Computed values

According to DFT-r2SCAN, MnFeIr2 [P4/mmm] has an atomic volume of 13.5 A^3/atom.
According to r2SCAN+rVV10, C9H17B9FeO2 [P-1] has an atomic volume of 9.2 A^3/atom.
At the DFT-r2SCAN level, Ta6Mo5Zn [Immm] shows an atomic volume of 16.6 A^3/atom.
At the DFT-r2SCAN level, Zr3NiIr2ZnAl2 [Amm2] shows an atomic volume of 16.7 A^3/atom.
According to DFT-r2SCAN, Ti3Co4Ge4 [Immm] has an atomic volume of 13.7 A^3/atom.
At the DFT-r2SCAN level, Y4Pt3Au [Pmm2] shows an atomic volume of 22.5 A^3/atom.
At the DFT-r2SCAN level, YTiFe11C [Imm2] shows an atomic volume of 12.8 A^3/atom.
According to DFT-r2SCAN, CaRhIn [P-62m] has an atomic volume of 21.6 A^3/atom.
At the DFT-r2SCAN level, ScNiRuZn [Pmmm] shows an atomic volume of 14.0 A^3/atom.
At the DFT-r2SCAN level, Nd2AlGe6 [C2/m] shows an atomic volume of 21.2 A^3/atom.
According to r2SCAN+rVV10, Tl2HgSnBr4 [C2/m] has an atomic volume of 32.1 A^3/atom.
At the DFT-r2SCAN level, AuRhS2 [R-3m] shows an atomic volume of 19.0 A^3/atom.
According to r2SCAN+rVV10, InGaTe [P3m1] has an atomic volume of 26.8 A^3/atom.
According to DFT-r2SCAN, Mn2Pt9Cu [P4/mmm] has an atomic volume of 14.8 A^3/atom.
At the DFT-r2SCAN level, Mn2Fe [Cmcm] shows an atomic volume of 13.6 A^3/atom.
At the DFT-r2SCAN level, Pa2S5 [C2/c] shows an atomic volume of 22.0 A^3/atom.
At the DFT-r2SCAN level, SrYPt2As2 [P63/mmc] shows an atomic volume of 22.0 A^3/atom.
According to DFT-r2SCAN, CsNiHfS3 [P-1] has an atomic volume of 24.4 A^3/atom.
At the r2SCAN+U level, GaCrSnO6 [P42nm] shows an atomic volume of 10.4 A^3/atom.
According to DFT-r2SCAN, GdTa3O9 [Pnma] has an atomic volume of 11.8 A^3/atom.
At the r2SCAN+rVV10 level, AlTe2 [C2/m] shows an atomic volume of 30.5 A^3/atom.
At the r2SCAN+U level, KFe(SO4)F [C2/c] shows an atomic volume of 13.8 A^3/atom. In the lab, KFe(SO4)F (Pna21) shows a volume of 14.60 Å³/atom (295 K, diffraction).
At the DFT-r2SCAN level, MnAlSi [Pnma] shows an atomic volume of 11.8 A^3/atom.
At the DFT-r2SCAN level, KCuO [I4/mmm] shows an atomic volume of 19.6 A^3/atom. In experiments on KCuO (I4/mmm), the volume is 19.82 Å³/atom (diffraction).